Formula & Symmetry & Case & Theory & Remark & Highest zone-center phonon frequency [cm-1] & experiment \\
\hline
In2PSb & R3m & at 8 GPa & PET-MAD-S 1.6 (machine-learned potential) & without LO-TO splitting & 346 & - \\
vanadium dioxide (VO2) & Fm-3m, no. 225 & - & PBEsol & without LO-TO splitting & 565 & VO2 (low-temperature phase, P21/c): highest zone-centre phonon = 710 cm⁻¹ (infrared-active, E perpendicular to a_m, infrared spectroscopy) \\
CdSn2ZnO4 & Imm2, no. 44 & - & MACE-MPA-0+D3(BJ) (machine-learned potential) & without LO-TO splitting & 530 & - \\
rock-salt lithium hydride & - & - & PBE+D3(BJ) & without LO-TO splitting & 684 & highest zone-centre phonon = 590.4 cm⁻¹ (zone-centre TO phonon) \\
MoSSe & - & isolated sheet, uniaxial Δa/a0 = +3.6% at fixed transverse dimensions, with a the shortest lattice vector & PBE & without LO-TO splitting & 421 & - \\
Li2SrGa2 & I4/mmm, no. 139 & - & PBEsol & without LO-TO splitting & 353 & - \\
NaFeNb2O6 & P4/mmm, no. 123 & - & MACE-MPA-0 (machine-learned potential) & without LO-TO splitting & 667 & - \\
hcp cadmium & - & - & PBEsol+D3(BJ) & without LO-TO splitting & 122 & - \\
wurtzite cadmium telluride & - & - & PET-MAD-S 1.6 (machine-learned potential) & without LO-TO splitting & 142 & CdTe (F-43m): highest zone-centre phonon = 141 cm⁻¹ (Raman scattering) \\
sinoite (disilicon dinitride oxide) & - & (001) in-plane biaxial strain of +3% & r2SCAN & without LO-TO splitting & 1014 & - \\
Li3Ge2 & P4/mbm, no. 127 & - & PET-OMat-S (machine-learned potential) & without LO-TO splitting & 396 & - \\
ZnGeN2 & P3m1 & +2.25% biaxial strain in the (0001) plane, other dimensions held & PET-OMat-S+D3(BJ) (machine-learned potential) & without LO-TO splitting & 725 & unstrained ZnGeN2 (Pna21): highest zone-centre phonon = 785.9 cm⁻¹ (single crystal, polarized micro-Raman) \\
sodium yttrium fluoride (NaYF4) & R-3m, no. 166 & - & LDA & without LO-TO splitting & 469 & - \\
AgMnP & P-62m, no. 189 & - & MACE-MPA-0 (machine-learned potential) & without LO-TO splitting & 283 & - \\
Cs2CuAlI6 & P4/mmm, no. 123 & - & PET-OMAD-S (machine-learned potential) & without LO-TO splitting & 255 & - \\
HgZnSTe & P3m1 & - & PBEsol & without LO-TO splitting & 260 & - \\